Simulation summary

orthorhombic AgF<sub>2</sub>FeO [Imma] by PBE, unrelaxed → average altermagnetic spin splitting (PBE) 0.062 eV, PBE maximum altermagnetic splitting ΔE<sub>max</sub> 0.26 eV, largest on-site moment m<sub>max</sub> in GGA-PBE 3.48 Bohr magnetons
Fe9Rh3Ir4 [Pm-3m] by r2SCAN meta-GGA → crystallographic density D<sub>x</sub> 12.28 g/cm3, E<sub>compound</sub> − E<sub>competing</sub> phases 11 meV per atom, cohesive energy E<sub>c</sub> 5.62 eV/atom
AgYTe2 [P3m1] by r2SCAN meta-GGA → enthalpy of formation -1.1 eV/atom
tetragonal cesium nickel iron oxide Cs<sub>2</sub>NiFeO<sub>4</sub> [I-4], double counting: following, kelvin: 600 by PBEsol+DMFT at 600 K → share of the density of states projected onto magnetic ions at the poorer edge of that gap 37 %
orthorhombic As<sub>2</sub>Cd<sub>3</sub>SnTe<sub>2</sub> [Pmc2<sub>1</sub>] by r2SCAN+rVV10 → enthalpy of formation -0.3 eV/atom
monoclinic barium gallium telluride Ba<sub>4</sub>GaTe<sub>5</sub> [C2/m] by r2SCAN meta-GGA → theoretical energy gap 1.8 eV
cubic cesium sodium selenide Cs<sub>3</sub>NaSe [Pm-3m] by DFT (PBE) → enthalpy of formation -0.6 eV/atom
Ni2SnGe [Pmn21] by r2SCAN meta-GGA → G 52 GPa, Young's modulus E 139 GPa
LiScTl [P-6m2] by r2SCAN meta-GGA → atomic volume 21 Å³/atom
hexagonal gadolinium ruthenium boride GdRu<sub>3</sub>B<sub>2</sub> [P6/mmm] by r2SCAN meta-GGA → average energy of the filled Ru d states -2.58 eV
monoclinic Br<sub>6</sub>PdTe [C2/c] by r2SCAN+rVV10 → crystallographic density D<sub>x</sub> 4.72 g/cm3, E<sub>compound</sub> − E<sub>competing</sub> phases 79 meV per atom, cohesive energy E<sub>c</sub> 2.30 eV/atom
BaCl [Fm-3m] by DFT (PBE) → crystallographic density D<sub>x</sub> 4.42 g/cm3, E<sub>compound</sub> − E<sub>competing</sub> phases 168 meV per atom, cohesive energy E<sub>c</sub> 3.46 eV/atom, N(E<sub>F</sub>) 0.69 per eV per atom
CaMn2O4-type Mn<sub>3</sub>O<sub>4</sub> by r2SCAN+U → crystallographic density D<sub>x</sub> 5.32 g/cm3, E<sub>compound</sub> − E<sub>competing</sub> phases 42 meV per atom; vs experiment: Mn3O4 (hausmannite, I41/amd): density 4.9 g/cm³
Cs2ScInSe4 [Fddd] by DFT (PBE) → enthalpy of formation -1.2 eV/atom
hexagonal CSZr<sub>2</sub> [P-6m2] by r2SCAN meta-GGA → enthalpy of formation -1.5 eV/atom
monoclinic lithium lanthanum cobalt oxide LiLa<sub>4</sub>CoO<sub>8</sub> [C2/m] by HSE06 hybrid DFT → theoretical energy gap 3.9 eV
C-type AlO<sub>9</sub>P<sub>3</sub> [Cc] by r2SCAN meta-GGA → electronic part of the relative permittivity at the r²SCAN level 2.56
rhombohedral thorium uranium oxide Th<sub>3</sub>UO<sub>8</sub> [R-3m] by r2SCAN+U (remark: the magnetic order is undecided) → maximum magnetic moment on an individual atom 1.74 Bohr magnetons, net magnetization 0.13 T, energy gain of the FM state over the most stable alternative spin configuration 0.0 meV per magnetic atom
monoclinic As<sub>7</sub>Li<sub>8</sub>O<sub>40</sub>V<sub>9</sub> [Pm] by r2SCAN+U → enthalpy of formation -2.1 eV/atom
tetragonal beryllium manganese nitride BeMn<sub>2</sub>N<sub>2</sub> [I4/mmm] by r2SCAN meta-GGA → crystallographic density D<sub>x</sub> 3.54 g/cm3, cohesive energy E<sub>c</sub> 4.52 eV/atom
TbRuB2 [Pnma] by DFT (PBE) → enthalpy of formation -0.6 eV/atom
VF2 [I41/amd] by r2SCAN+U → crystallographic density D<sub>x</sub> 3.20 g/cm3, E<sub>compound</sub> − E<sub>competing</sub> phases 122 meV per atom; vs experiment: VF2 (tetragonal, P42/mnm): density 3960 kg/m³
orthorhombic cesium oxide CsO<sub>2</sub> [Pnma] by r2SCAN+U → maximum magnetic moment on an individual atom 0.32 Bohr magnetons, net magnetization 0.16 T, energy gain of the FM state over the most stable alternative spin configuration 4.5 meV per magnetic atom
LiCl [P63mc] by r2SCAN0 → enthalpy of formation -2.1 eV/atom; vs experiment: LiCl (Fm-3m): formation enthalpy -2.12 eV/atom (298 K, thermochemical tables)
Cs2RhAsH6 [P-3m1] by r2SCAN meta-GGA → total magnetic moment per atom 0.0 μB/atom
rhombohedral zinc chromium oxide Zn<sub>2</sub>Cr<sub>3</sub>O<sub>8</sub> [R-3m] by r2SCAN+U → atomic volume 11 Å³/atom
monoclinic Fe<sub>3</sub>Li<sub>3</sub>O<sub>12</sub>Te<sub>2</sub> [P2] by r2SCAN meta-GGA → atomic volume 10 Å³/atom
orthorhombic cesium tantalum selenide CsTaSe<sub>3</sub> [Pna2<sub>1</sub>] by HSE06 hybrid DFT → theoretical E<sub>g</sub>^dir 0.49 eV
tetragonal thallium calcium telluride Tl<sub>4</sub>CaTe<sub>3</sub> [I4/mcm] by r2SCAN+rVV10 → G 17 GPa, Young's modulus E 44 GPa
cubic palladium beryllium boride Pd<sub>2</sub>Be<sub>6</sub>B [Fm-3m] by r2SCAN meta-GGA → crystallographic density D<sub>x</sub> 5.39 g/cm3, E<sub>compound</sub> − E<sub>competing</sub> phases 269 meV per atom, cohesive energy E<sub>c</sub> 4.20 eV/atom, N(E<sub>F</sub>) 0.18 per eV per atom
Sr2CrRuO6 [Cmc21] by r2SCAN meta-GGA → atomic volume 12 Å³/atom
hexagonal ScHfTi intermetallic [P6<sub>3</sub>/mmc] by DFT (PBEsol) → total magnetic moment per atom 0.0 μB/atom